DFT results

- W2Ta in Fmmm: GGA-PBE volume per atom 16.6 A^3/atom
- MoTi2GeSi5 in Cm: PET-OMat-S (machine-learned potential) volume per atom 14.4 A^3/atom
- Sc5SbSe4Te5 in Cm: MACE-MPA-0 (machine-learned potential) volume per atom 29.9 A^3/atom
- LaCuOSe (lanthanum copper oxyselenide) in P4/nmm, (001) plane strained biaxially by -1.6%: MACE-MPA-0+D3(BJ) (machine-learned potential) volume per atom 17.4 A^3/atom; vs experimental value: unstrained LaCuOSe (P4/nmm): volume = 18.19 Å³/atom (diffraction)
- HfGeTiSiO8 in I-4m2: PET-MAD-S 1.6 (machine-learned potential) volume per atom 10.8 A^3/atom
- Hf2GeSn in R3m: GGA-PBE volume per atom 22.4 A^3/atom
- KIn2CP in P4mm, -2.25% biaxial strain in the (110) plane: MACE-MPA-0 (machine-learned potential) volume per atom 26.0 A^3/atom
- Ti2HfCN2 in Imm2: GGA-PBE volume per atom 10.5 A^3/atom
- Ge in P43212: r²SCAN volume per atom 20.9 A^3/atom; vs experimental value: volume = 20.45 Å³/atom (diffraction)
- In2Ga2AlSb5 in Imm2: SevenNet-l3i5 (machine-learned potential) volume per atom 32.4 A^3/atom
- La2NiTiO6 in P4/mmm: GGA-PBEsol volume per atom 11.5 A^3/atom
- ZnCdO2 in P3m1, -2% [0001] uniaxial strain: PET-OMat-S+D3(BJ) (machine-learned potential) volume per atom 14.2 A^3/atom